Ba4PbSb2 (I-42d) / r²SCAN / ΔHf: -1.1 eV per atom
CdSc7In8Te16 (C2/m) / r²SCAN+rVV10 / atomic volume: 30 A^3/atom
(10-11) PdPt3Pb4 surface (P-3m1, #164) / r²SCAN / surface energy per unit area: 0.8 J/m2
BiScS3 (R3c, #161) / r²SCAN / modulus of elasticity in shear: 26 GPa / modulus of elasticity: 69 GPa
Mn3Co20B6 (Fm-3m, #225) / r²SCAN / magnetic moment: 1.3 μ_B/atom; vs measured: Mn3Co20B6 (alloy, Fm-3m): saturation moment per atom = 0.6931 μB (6 K, SQUID magnetometry)
YNiIn2 (I4mm, #107) / GGA-PBEsol / bulk elastic modulus: 92 GPa
La4Mg3O9 (Cmc21, #36) / HSE / ΔHf: -3.2 eV per atom
Pd2CuSb (Fm-3m) / r²SCAN / magnetic moment: 0.0 μ_B/atom